First-principles data

We ran vdW-DF3-opt2 on InGaAl2N4 in Amm2, orthorhombic and found that its theoretical VBM–CBM gap is 1.62 eV.

When HfCo2In in Fm-3m is calculated with PBEsol, the theoretical VBM–CBM gap is 0.00 eV.

When NaAgZnSiTe4 in I-4, tetragonal is calculated with HSEsol, the theoretical VBM–CBM gap is 2.12 eV.

We ran LDA+U on Be3Zn2Se2Te3 in R3m and found that its theoretical VBM–CBM gap is 1.17 eV.

When Ag2O in Cmcm, orthorhombic is calculated with HSEsol, the theoretical VBM–CBM gap is 0.84 eV. When Ag2O (Pn-3m) is measured, the band gap is 1.2 eV (approximate value).

We ran HSE06 on ZnCdSSe in Pmm2, orthorhombic and found that its theoretical VBM–CBM gap is 2.02 eV. Experiment gives Cd0.5Zn0.5S0.5Se0.5 (wurtzite, P63mc) a band gap of 2.45 eV (film, 300 K, optical transmission).

We ran r2SCAN on rock-salt TiN (biaxially strained by +0.5% in the (001) plane) and found that its theoretical VBM–CBM gap is 0.00 eV. In the lab, unstrained TiN (rock-salt (B1), Fm-3m) shows a band gap of 0 eV (a metal, no gap).

When chalcopyrite BeCN2 is calculated with HSE06, the theoretical VBM–CBM gap is 5.18 eV.

We ran r2SCAN on SrCuTeF in P4/nmm, tetragonal and found that its theoretical VBM–CBM gap is 1.83 eV.

We ran HSE06 on wurtzite BeS in P63mc, hexagonal and found that its theoretical VBM–CBM gap is 4.66 eV. In experiments on BeS (F-43m), the band gap is 5.5 eV.

We ran HISS on VIr in I41/amd, tetragonal and found that its theoretical VBM–CBM gap is 0.00 eV.

When CsRbHOCl in P1, triclinic is calculated with SCAN0, the theoretical VBM–CBM gap is 5.78 eV.

When SrMg3SnN4 in Cm, monoclinic (ε_biax = +2.25% in the (001) plane, all other strains zero) is calculated with DD-r2SCANH, the theoretical VBM–CBM gap is 2.47 eV.

When zinc-blende CdSe (biaxially strained by -1.5% in the (111) plane) is calculated with MS2, the theoretical VBM–CBM gap is 0.87 eV. Measurements on unstrained CdSe (zincblende, F-43m) find a band gap of 1.7 eV (300 K).

When Cd2GeS4 in I-4, tetragonal (using the Cd2GeSe4 cell parameters) is calculated with SCAN, the theoretical VBM–CBM gap is 1.69 eV.

We ran HSE12 on SrMg3Cu2 in P6/mmm, hexagonal (using the SrMg3Ag2 cell parameters) and found that its theoretical VBM–CBM gap is 0.00 eV.

When Ag2ZnSnS4 in I-4, tetragonal is calculated with HSE06, the theoretical VBM–CBM gap is 1.69 eV.

We ran PBEsol on AlIn3P2AsSb in P1, triclinic and found that its theoretical VBM–CBM gap is 0.47 eV.

We ran HSE06 on CaSn4Se3S2 in Cm and found that its theoretical VBM–CBM gap is 0.67 eV.

We ran GW (G0W0@PBEsol) on Hf2TiGeO8 in C222, orthorhombic and found that its theoretical VBM–CBM gap is 4.95 eV.

When ZrAl3-type Pd3In (uniaxial strain ∥ [001]: +1%) is calculated with HSE06, the theoretical VBM–CBM gap is 0.00 eV.

When Ti5Pd in Cmmm, orthorhombic (uniaxial strain ∥ [100]: +1%) is calculated with PBEsol, the theoretical VBM–CBM gap is 0.00 eV.

We ran rVV10 on HfTi2S6 in P-31m, trigonal (biaxially strained by -1% in the (0001) plane) and found that its theoretical VBM–CBM gap is 0.20 eV.

When CaAgZn2Al in Imm2, orthorhombic (using the SrAgZn2Al cell parameters) is calculated with HSE06, the theoretical VBM–CBM gap is 0.00 eV.

When AgGaP2Se6 in C2, monoclinic is calculated with r2SCAN+D3(BJ), the theoretical VBM–CBM gap is 0.79 eV. In the lab, AgGaP2Se6 (β, trigonal) shows a band gap of 1.91 eV.

We ran PBEsol on CaLaIn4 in Imm2 (-3% uniaxial strain along [100]) and found that its theoretical VBM–CBM gap is 0.00 eV.

We ran PBEsol+SOC on FrAg4Br5 in Immm, orthorhombic and found that its theoretical VBM–CBM gap is 0.37 eV.

We ran r2SCAN on Cu3Au-type Mn3Ge and found that its theoretical VBM–CBM gap is 0.00 eV. In the lab, Mn3Ge (phase not stated) shows a band gap of 0 eV (a metal, no gap).

When Mg2AuGaSe4 in I-42m, tetragonal is calculated with HSE06, the theoretical VBM–CBM gap is 1.84 eV.

We ran r2SCAN on h-YInO3 and found that its theoretical VBM–CBM gap is 2.64 eV. When it is measured, the band gap is 3.8 eV (powder, diffuse reflectance edge).

We ran DD-PBE0 on HgI2 in Cmc21, orthorhombic (under 0.5 GPa pressure) and found that its theoretical VBM–CBM gap is 3.41 eV. Measurements on HgI2 (β, Cmc21) at ambient pressure find a band gap of 2.39 eV.

When AsS2 in C2/m, monoclinic is calculated with TASK, the theoretical VBM–CBM gap is 1.41 eV.